Computed values

PET-OMat-S (machine-learned potential) run on Ga2Rh2La in #129 finished: elastic tensor component C44 = 21.46 GPa, Poisson's ratio νH in the Hill approximation = 0.397, polycrystalline P-wave velocity = 4.150 km s⁻¹, vt (polycrystal) = 1.714 km s⁻¹, Debye temperature from elastic wave velocities = 215.4 K [experiment: Debye temperature = 220 K (polycrystal, calorimetric, relaxation calorimetry)]
SevenNet-l3i5 (machine-learned potential) run on Sc5OsPd4 in P4/mmm finished: elastic tensor component C44 = 30.92 GPa, Poisson's ratio νH in the Hill approximation = 0.406, polycrystalline P-wave velocity = 4.556 km s⁻¹, vt (polycrystal) = 1.809 km s⁻¹, Debye temperature from elastic wave velocities = 233.2 K